formula; space group; case; functional; remark; result; measured
CrCoLi2O4; C2/m; -; WC; doubtful: it includes the strain energy of another functional's geometry; formation energy per atom -1.93 eV per atom; -
C26H10F4S4; P2_1/c; 1 GPa; HSE06+D3(BJ); -; effective mass of electrons 8.98 m₀; -
PtF2 (platinum difluoride); P4_2/mnm; -; PET-OMat-S (machine-learned potential); doubtful: it relaxed to a cell whose proportions differ from the given one's by over 8%; cell volume per atom 14.7 Å³ per atom; -
Co3SrO4; P4/mmm; -; r2SCAN meta-GGA; doubtful; spin polarization near the Fermi level -66.75 %; -
NaZnF3 (sodium zinc fluoride); R3c; -; PET-MAD-S 1.6 (machine-learned potential); -; K0 79 GPa; NaZnF3 (Pnma): bulk modulus = 64.98 GPa (powder, synchrotron X-ray diffraction in a diamond anvil cell)
InAg2ScS4; P2/m; at the lattice parameters of ScAg2BiS4; r2SCAN meta-GGA; -; "lowest photon energy hν with α ≥ 10 μm⁻¹ 2.009 eV; spectral reflectance at 589 nm 30.98 %; refractive index n (λ = 589 nm) 3.422; 589 nm extinction coefficient 0.527; refractive index n (λ = 193 nm) 1.626; 193 nm extinction coefficient 1.665"; -
Co2IrW; Cmcm; under biaxial strain of +0.8% in the (010) plane; r2SCAN meta-GGA; -; net spin moment 0.40 Bohr magnetons per atom; -
AlInSrS4; P4/nbm; at the lattice parameters of SrGaAlS4; DFT (PBEsol); -; effective mass of electrons 0.28 m₀; -
Zn2TlRbAs2; P-3m1; -; DFT (PBEsol); -; formation energy per atom -0.23 eV per atom; -
Zn2Sn3CdO6; Cmm2; -; r2SCAN+rVV10; -; cell volume per atom 16.8 Å³ per atom; -
HgCrO2; R-3m; AFM ↑↓↑↓; HSE06 hybrid DFT; -; calculated band gap Eg 0.00 eV; -
In4GaP2Sb3; C2; -; DFT (PBEsol); -; formation energy per atom 0.06 eV per atom; -
Ti3Sr2BaO9; P-3m1; under biaxial strain of +1.6% in the (0001) plane; r2SCAN meta-GGA; -; cell volume per atom 12.5 Å³ per atom; -
Ga3Pt5; Pbam; -; r2SCAN meta-GGA; -; "lattice constant a 5.527 Å; b-axis lattice constant 10.92 Å; c lattice constant 3.945 Å; crystal density 16.52 g/cc; average distance from each atom to its closest neighbor 2.574 Å; shortest bond length from Ga to its first coordination sphere 2.530 Å"; -
ZrTlAg3S4; P-43m; under biaxial strain of +0.5% in the (001) plane; SevenNet-l3i5 (machine-learned potential); -; "strain energy per atom 0.183 meV per atom; avg. in-plane stress (+ = tension) 0.207 GPa"; -
Ba3MnSb2O6; P-3m1; at 9 GPa; HSE12s; -; net spin moment 0.37 Bohr magnetons per atom; -